tetragonal CuO (P42/mmc) was studied in LDA (remark: without LO-TO splitting), where its top zone-centre optical mode equals 558 cm^-1. Measurements on CuO (monoclinic (tenorite), C2/c) find a highest zone-centre phonon of 625 cm⁻¹ (powder, 300 K, Raman spectroscopy).

Within r2SCAN, YOF (F-43m) (on the lattice of LaOF) (remark: without LO-TO splitting) is found to have a top zone-centre optical mode of 320 cm^-1.

SrPt2Cu3 (P6/mmm) was studied in PBEsol (remark: without LO-TO splitting), where its top zone-centre optical mode equals 240 cm^-1.

tetragonal SrLu2S2H4 (I4/mmm) ([100] axis strained by +1%, remaining dimensions unchanged) was studied in HSE06 (remark: without LO-TO splitting), where its top zone-centre optical mode equals 1124 cm^-1.

Within PBEsol, orthorhombic ordered In0.5Ga0.5Sb (Pmm2) (remark: without LO-TO splitting) is found to have a top zone-centre optical mode of 157 cm^-1.

Within r2SCAN, NaBr3 (P-1) (remark: without LO-TO splitting) is found to have a top zone-centre optical mode of 193 cm^-1.

rhombohedral ordered CdS0.5Se0.25Te0.25 (R3m) (uniaxial strain ε = +1.5% along [1-100]) was studied in BEEF-vdW (remark: without LO-TO splitting), where its top zone-centre optical mode equals 267 cm^-1.

Within r2SCAN+D3(BJ), InGaO3 (Cmc21) (-1.5% uniaxial strain along [100]) (remark: without LO-TO splitting) is found to have a top zone-centre optical mode of 733 cm^-1.

hexagonal LiCaAs (P-6m2) was studied in LDA (remark: without LO-TO splitting), where its top zone-centre optical mode equals 470 cm^-1.

tetragonal CdCN2 (I-4m2) was studied in PBEsol (remark: without LO-TO splitting), where its top zone-centre optical mode equals 2085 cm^-1.

cinnabar (HgS) (P3221) (+2.25% shear strain between [0001] and [1-100]) was studied in LDA (remark: without LO-TO splitting), where its top zone-centre optical mode equals 325 cm^-1. Experiment gives unstrained HgS (cinnabar, P3121) a highest zone-centre phonon of 347.6 cm⁻¹ (powder, Raman spectroscopy).

Within MACE-MPA-0+D3(BJ) (machine-learned potential), O1-NiO2 (P-3m1) (remark: doubtful: it relaxed to a cell whose proportions differ from the given one's by over 8%; without LO-TO splitting) is found to have a top zone-centre optical mode of 611 cm^-1.

Within PET-OMat-S (machine-learned potential), MgPt2In (Pmm2) (remark: without LO-TO splitting) is found to have a top zone-centre optical mode of 234 cm^-1.

Within PET-MAD-S 1.6+D3(BJ) (machine-learned potential), tetragonal ordered Na0.5Li1.5O (P-4m2) (remark: without LO-TO splitting) is found to have a top zone-centre optical mode of 645 cm^-1.

orthorhombic ZrGe (Cmcm) ((001) plane strained biaxially by +3%, remaining dimensions unchanged) was studied in r2SCAN (remark: without LO-TO splitting), where its top zone-centre optical mode equals 231 cm^-1.

monoclinic ordered PbZr0.5Ti0.5O3 (Cm) ((010) plane strained biaxially by -4.5%, remaining dimensions unchanged) was studied in PBEsol (remark: without LO-TO splitting), where its top zone-centre optical mode equals 850 cm^-1.

Within PBEsol, orthorhombic Sn2Si2CGe3 (Amm2) (at 2 GPa) (remark: without LO-TO splitting) is found to have a top zone-centre optical mode of 519 cm^-1.

hexagonal Zr3IrCu2Zn3 (P-62m) was studied in MACE-MPA-0 (machine-learned potential) (remark: without LO-TO splitting), where its top zone-centre optical mode equals 185 cm^-1.

Within HSE06, rhombohedral Sn2AsS (R-3m) (uniaxial strain ε = -3.6% along [11-20]) (remark: without LO-TO splitting) is found to have a top zone-centre optical mode of 163 cm^-1.

rhombohedral ScAuS2 (R3m) was studied in PBEsol (remark: without LO-TO splitting), where its top zone-centre optical mode equals 394 cm^-1.

Within r2SCAN, Al2B4N3P3 (C222) (remark: without LO-TO splitting) is found to have a top zone-centre optical mode of 899 cm^-1.

BaSi2 (P4332) (+2.4% biaxial strain in the (001) plane, other dimensions held) was studied in SOGGA (remark: without LO-TO splitting), where its top zone-centre optical mode equals 355 cm^-1. In experiments on BaSi2 (orthorhombic, Pnma), the highest zone-centre phonon is 486 cm⁻¹ (film, Raman microscopy).

orthorhombic In3Al2As2Bi3 (Imm2) was studied in PBEsol (remark: without LO-TO splitting), where its top zone-centre optical mode equals 306 cm^-1.

Mg2SiGeAs4 (I-4) was studied in WC (remark: without LO-TO splitting), where its top zone-centre optical mode equals 388 cm^-1.